We ran PBE0 on Mo substituting for Sb in YCd2SbO6 (R3) (1 in 4) (remark: doubtful: the run may have ended in a false, metastable or unconverged electronic or spin state) and found that its calculated largest E_g near the Fermi energy is 3.183 eV and its calculated HOMO-LUMO gap is 0.000 eV.

When a neutral Ta interstitial in TiTa3O6 (R-3) (40-atom cell) is calculated with HISS, the calculated largest E_g near the Fermi energy is 1.126 eV, the calculated HOMO-LUMO gap is 1.126 eV, the M_tot per cell is 1 μ_B and the max. atomic spin moment m_s is 0.897 μ_B.

When Te substituting for S (next to 5 Ag) in Ba2LaAg5S6 (C2/m) (1 in 12) is calculated with HSE06, the calculated largest E_g near the Fermi energy is 2.076 eV and the calculated HOMO-LUMO gap is 2.076 eV.

We ran r²SCAN on InPS₃Se (P1) and found that its calculated largest E_g near the Fermi energy is 2.545 eV and its calculated HOMO-LUMO gap is 2.545 eV.

We ran HSE06 on Mg-site Mn in magnesium metagermanate ilmenite (substitution level 1/8) and found that its calculated largest E_g near the Fermi energy is 3.937 eV, its calculated HOMO-LUMO gap is 3.937 eV, its M_tot per cell is 5 μ_B and its max. atomic spin moment m_s is 4.562 μ_B. When undoped MgGeO3 (Pbca) is measured, the optical gap is 5.68 eV (polycrystal, 295 K, diffuse reflectance).

When Al₃Ga₄P₃Sb₄ (Cm) is calculated with HSE06, the calculated largest E_g near the Fermi energy is 0.209 eV and the calculated HOMO-LUMO gap is 0.209 eV.

We ran HSE06 on a freestanding sheet of Zr₆PS₉Te₂ (small pair separation) and found that its calculated largest E_g near the Fermi energy is 1.408 eV and its calculated HOMO-LUMO gap is 1.408 eV.

We ran B1WC on F-site O in Hg₃S₂F₂ (I2₁3) (with 12.5% oxygen) and found that its calculated largest E_g near the Fermi energy is 1.323 eV, its calculated HOMO-LUMO gap is 0.000 eV, its M_tot per cell is 1 μ_B and its max. atomic spin moment m_s is 0.532 μ_B.

When Sn-site Ge in a sheet of SnAc₂At₂ (substitution level 1/7) is calculated with HISS, the calculated largest E_g near the Fermi energy is 0.965 eV and the calculated HOMO-LUMO gap is 0.965 eV.

We ran r2SCAN+D3(BJ)-ATM on a neutral Te antisite on the Cd site (next to 1 Se and 3 Te) in Cd₂Mg₂Se₃Te (R3m) (32 atoms/cell) and found that its calculated largest E_g near the Fermi energy is 0.848 eV and its calculated HOMO-LUMO gap is 0.848 eV.

We ran HSE06+D3(BJ) on a neutral Li interstitial in HfSeH₂ (R3̄m) (32 atoms/cell) and found that its calculated largest E_g near the Fermi energy is 1.290 eV and its calculated HOMO-LUMO gap is 0.000 eV.

We ran HSE06+D3(BJ) on P substituting for O (1-fold site) in AgCrO3F (C2/m) (1 in 12) (remark: doubtful) and found that its calculated largest E_g near the Fermi energy is 1.358 eV.